DFT results

Crystal, Symmetry, Case, Theory, Result, expt.
Nb3As, P42/n, (120) surface, DFT (r2SCAN), surface energy σ 1.97 J/m^2, -
monoclinic MnNb3O6, C2/m, (11-1) facet, RPBE, OH adsorption energy (RPBE) -1.09 eV; OOH adsorption energy (RPBE) 2.95 eV; E_ads(OH) − E_ads(OOH) (RPBE) -4.039 eV, -
orthorhombic Er6Ni12Al18N, Amm2, NM calculation, DFT (r2SCAN), E_form -0.69 eV atom⁻¹, -
orthorhombic Fe5Ir7, Cmmm, (010) facet, DFT (r2SCAN), E_vac − E_F 4.66 eV, -
trigonal NaLi2LaBi2, P-3m1, interstitial aluminum (Al_i), "the study of a defect (r2SCAN+rVV10, against HSE06's band edges)", "formation energy of the defect with the Fermi level at mid-gap, under growth conditions that favour it 2.59 eV; interstitial E_f at E_F = E_g/2 (elemental chemical potential) 2.59 eV", -
monoclinic K3GdI6, P2_1/c, -, "an estimate of Ce³⁺'s light (r2SCAN+U ΔSCF and a learned potential's force constants, scaled to measurement)", estimated Ce³⁺ 5d→4f emission energy 3.09 eV, -
beta-Mn-type Mo3Al2C, -, -, r2SCAN+rVV10, average volume per atom 13.3 Å³/atom, -
orthorhombic Ba2Pd5Sn3, Ibam, -, DFT (r2SCAN), density ρ 8.21 g cm⁻³; energy relative to the most stable decomposition products 39 meV atom⁻¹; crystal binding energy relative to isolated atoms 4.12 eV atom⁻¹; electronic density of states at the Fermi level N(E_F) 0.49 per eV per atom, -
monoclinic Zr40In10N20S, Cm, NM calculation, DFT (r2SCAN), E_form -1.20 eV atom⁻¹, -
ScAl3, P63/mmc, -, DFT (r2SCAN), rigidity modulus 53 GPa; modulus of elasticity in tension 133 GPa, "ScAl3 (L1_2, Pm-3m): shear modulus 68 GPa (298 K); ScAl3 (Pm-3m): Young's modulus 166 GPa (295 K)"
SbTeSe2, P1, -, vdW-DF-cx, average volume per atom 29.5 Å³/atom, -
hexagonal InZr3N2, P6_3/mmc, (10-10) facet, "BEEF-vdW, on RPBE's structures", adsorption energy ΔE_ads of CO calculated with the BEEF-vdW functional -1.43 eV, -